Formula, Space group, Case, Functional, Remark, Result, observed
Ir3Ru3ZrHf2Sc3, #44, "(010) biaxial strain, ε = -1.5%", PBEsol, -, volume 16.2 Å^3/atom, -
Al2AsSb, R3m, -, LDA, -, polycrystalline shear wave velocity 2.972 km/s; Θ_D (elastic) 335.0 K, -
Zr2HfCo6Si6, #12, -, r2SCAN, -, shortest Si nearest-neighbour distance 2.215 angstrom; longest Si–X distance (X = first-shell neighbor) 2.351 angstrom, -
C16H24Cl2N2O4, P-1, +2% biaxial strain in the (001) plane, rVV10, -, strain energy E_s 0.456 meV atom⁻¹; mean biaxial stress (tension positive) 0.393 GPa, -
AlGa3TeSe3, #156, "(0001) biaxial strain, ε = +1%", HSE06+D3, -, theoretical electronic band gap 1.20 eV, -
Ir6ZrHfB, #216, -, AM05, -, mean density of states in a window of roughly ±0.2 eV centred on E_F 0.390 states/eV per atom, -
Li2MnCl4, I-4, -, HSE06, -, theoretical electronic band gap 5.78 eV, -
Co2MnCrZr2, #63, -, PBEsol, doubtful, volume 13.8 Å^3/atom, -
Cu6V2S4TeSe3, Cm, +0.5% biaxial strain in the (001) plane, PBEsol, -, orientationally averaged effective hole mass (harmonic average) 0.524 mₑ; strain energy E_s 0.190 meV atom⁻¹; mean biaxial stress (tension positive) 0.371 GPa, -
CuAg3S2, #88, -, PBEsol, -, median optical transition energy E_med 3.300 eV, -
Bi4In2CaBa, #74, -, r2SCAN, -, theoretical electronic band gap 0.00 eV, -
ordered Hf0.5Zr0.5Fe2, #216, -2% uniaxial deformation along [001], HSE06, -, mean density of states in a window of roughly ±0.2 eV centred on E_F 0.385 states/eV per atom; spin polarization around the Fermi energy 18.09 %; max. atomic spin moment m_s 2.745 μB, -
Bi2LaO4Cl, #123, "(001) biaxial strain, ε = +1%", PBEsol+D3(BJ)-ATM, -, volume 17.1 Å^3/atom, -
La2NiO4, I4/mmm, +2% biaxial strain in the (001) plane, PBEsol, -, mean density of states in a window of roughly ±0.2 eV centred on E_F 0.246 states/eV per atom; spin polarization around the Fermi energy -41.76 %; max. atomic spin moment m_s 0.447 μB, "unstrained La2NiO4 (P42/ncm): ordered moment = 1.7 μB (for Ni, roughly)"
C7H8N4Te, P21, -2% biaxial strain in the (010) plane, mBEEF, doubtful, orientationally averaged effective hole mass (harmonic average) 6.106 mₑ, -
VTi3N4, #65, -, rMS-RPBEl, -, mean density of states in a window of roughly ±0.2 eV centred on E_F 0.482 states/eV per atom, -
Al4CuRu, #123, -, r2SCAN, -, mean density of states in a window of roughly ±0.2 eV centred on E_F 0.438 states/eV per atom, -
Pt6Ni5Si, Cmmm, -, PET-OMat-S (machine-learned potential), -, B_0 216 GPa, -
PdIn, Pm-3m, +1.5% biaxial strain in the (111) plane, r2SCAN, -, a-axis lattice constant 3.290 angstrom; volumetric mass density 10.32 g/cm^3; mean NN distance 2.796 angstrom; shortest In nearest-neighbour distance 2.796 angstrom; longest In–X distance (X = first-shell neighbor) 2.867 angstrom; ε_zz (z normal to the (111) plane) -1.332 %, "unstrained PdIn (CsCl type, Pm-3m): a = 3.22 Å"
Au3TaSe4, Imm2, -, r2SCAN, -, E − E(P-43m ordering) 109.6 meV atom⁻¹, -
RuTa7, #139, -, HSE06, -, theoretical electronic band gap 0.00 eV, -
CaBaAsBr, #166, -, r2SCAN, doubtful, orientationally averaged effective hole mass (harmonic average) 8.567 mₑ, -
FeSbO4, #109, antiferromagnetic order between adjacent (001) planes, SCAN, doubtful: it includes the strain energy of another functional's geometry, energy relative to the ferromagnetically initialized state -459.3 meV per Fe atom, -
RbNdS2, R-3m, +4.5% shear strain between [0001] and [11-20], PBEsol+SOC, "doubtful: the cells may be in different spin or electronic states, so their differences needn't come from the stated change", max. atomic spin moment m_s 2.868 μB; max. abs. orbital moment on a single atom 1.884 μB, -
Lu2C, #164, -, MS2, -, mean density of states in a window of roughly ±0.2 eV centred on E_F 0.702 states/eV per atom; mean magnitude of the group velocity on the Fermi surface 2.402 10⁵ m/s, -
C8H24Cl2AuN4O8, #2, -, HSE06+D3(BJ), "doubtful: the cells may be in different spin or electronic states, so their differences needn't come from the stated change", theoretical electronic band gap 0.00 eV, -
Sn3Pb4S6Se, #8, -, AM05, -, theoretical electronic band gap 0.18 eV, -
CdHgSSe, P2221, -, PBEsol+D3, doubtful: it includes the strain energy of another functional's geometry, E − E(Pmm2 ordering) 0.016 meV atom⁻¹, -
Zn2Pd9Fe, #123, -, PBEsol+DMFT, -, highest long-lived on-site d-electron moment in the paramagnetic (PM) phase 2.896 μB; instantaneous d-shell moment (maximum over sites) 3.017 μB, -
Al3Fe5, #65, -, LDA, -, mean density of states in a window of roughly ±0.2 eV centred on E_F 0.918 states/eV per atom; spin polarization around the Fermi energy -31.66 %; Voigt–Reuss–Hill shear modulus 132.1 GPa; VRH-averaged elastic modulus E 332.1 GPa; max. atomic spin moment m_s 1.939 μB; Poisson's ratio from the Hill-averaged bulk and shear moduli 0.257, -
Pt2TiNbS8, #12, -, rev-vdW-DF2, -, mean density of states in a window of roughly ±0.4 eV centred on E_F 0.305 states/eV per atom, -
SnY2GeO7, #8, -, SG4, -, volume 14.8 Å^3/atom, -